Zr$_2$SnS$_2$Se$_4$ in P3m1, #156 (+2.4% uniaxial strain along [11-20]) was studied in MACE-MPA-0+D3(BJ) (machine-learned potential), where its volume per atom equals 24 Å^3/atom.
BeZn$_2$Ge$_3$As$_6$ in C2, #5 was studied in DFT (PBEsol), where its volume per atom equals 21 Å^3/atom.
Li$_3$BiS$_4$ in I$\bar{4}$2m, #121 was studied in rev-vdW-DF2, where its volume per atom equals 23 Å^3/atom.
lithia in P4$_2$/mnm, #136 (-1.2% biaxial strain in the (110) plane) was studied in DFT (PBEsol), where its volume per atom equals 9 Å^3/atom. Measurements on unstrained Li2O (Fm-3m) find a volume of 8.22 Å³/atom (diffraction).
Within hybrid DFT (HSE06), CsYIn$_2$Br$_6$ in R3, #146 is found to have a volume per atom of 43 Å^3/atom.
Within PET-MAD-S 1.6 (machine-learned potential), Au$_3$Cu in Pm$\bar{3}$m, #221 (-2% biaxial strain in the (110) plane) is found to have a volume per atom of 16 Å^3/atom. Experimentally, unstrained Au3Cu (Pm-3m) has a volume of 17.07 Å³/atom (diffraction).
LiCuGa2S4 in I-42m was studied in PET-OMat-S (machine-learned potential), where its volume per atom equals 20 Å^3/atom.
Zr$_2$VCrGe$_2$ in Immm, #71 was studied in DFT (r2SCAN) (remark: doubtful: the cells may be in different spin or electronic states, so their differences needn't come from the stated change), where its volume per atom equals 17 Å^3/atom.
HfCoGe in P4/nmm, #129 was studied in DFT (r2SCAN), where its volume per atom equals 15 Å^3/atom.
NOIF4 in I4cm (at 3 GPa) was studied in PET-OMAD-S+D3(BJ) (machine-learned potential), where its volume per atom equals 14 Å^3/atom.
TiW$_2$Pt$_2$Al$_3$ in P4mm, #99 was studied in r²SCAN-L, where its volume per atom equals 15 Å^3/atom.
omega-niobium metal in P6/mmm, #191 (+1.5% uniaxial strain along [1-100]) was studied in r²SCAN+rVV10, where its volume per atom equals 19 Å^3/atom. In experiments on unstrained Nb (Im-3m), the volume is 18.07 Å³/atom (diffraction).
IrInO4 in I41md was studied in hybrid DFT (HSE06), where its volume per atom equals 12 Å^3/atom.
Within DFT (r2SCAN), FeCo$_2$AlC in P4/mmm, #123 (-2% biaxial strain in the (100) plane) is found to have a volume per atom of 10 Å^3/atom.
CsMg$_2$GaSe$_4$ in I$\bar{4}$2m, #121 was studied in DFT (r2SCAN), where its volume per atom equals 29 Å^3/atom.
ZrAlSb$_2$ in Amm2, #38 was studied in DFT (PBEsol), where its volume per atom equals 22 Å^3/atom.
Pt$_6$AuMn in Fm$\bar{3}$m, #225 was studied in PET-OMat-S (machine-learned potential) (remark: not the ground state), where its volume per atom equals 16 Å^3/atom.
Li$_2$CuSn in F$\bar{4}$3m, #216 was studied in PET-MAD-S 1.6 (machine-learned potential), where its volume per atom equals 15 Å^3/atom. Experiment gives it a volume of 15.49 Å³/atom (diffraction).
Within DFT (PBEsol), Ga3AlAsSb3 in P3m1 (-1% uniaxial strain along [11-20]) is found to have a volume per atom of 27 Å^3/atom.
Hf$_2$ZrSSe$_5$ in Cm, #8 (-2% biaxial strain in the (001) plane) was studied in HSE06+D3, where its volume per atom equals 24 Å^3/atom.
Within optPBE-vdW, Sr$_2$IrGaN in P4/mmm, #123 is found to have a volume per atom of 23 Å^3/atom.
Within DFT (LDA), SrCa$_2$NP in P4/mmm, #123 is found to have a volume per atom of 21 Å^3/atom.
Within SCC-DFTB (tight binding), diamond (carbon) (+2.4% uniaxial strain along [111]) is found to have a volume per atom of 6 Å^3/atom. As measured, unstrained C (Fd-3m) has a volume of 5.67 Å³/atom (diffraction).
YScIn$_2$N$_4$ in P4mm, #99 (-1% biaxial strain in the (001) plane) was studied in HISS, where its volume per atom equals 12 Å^3/atom.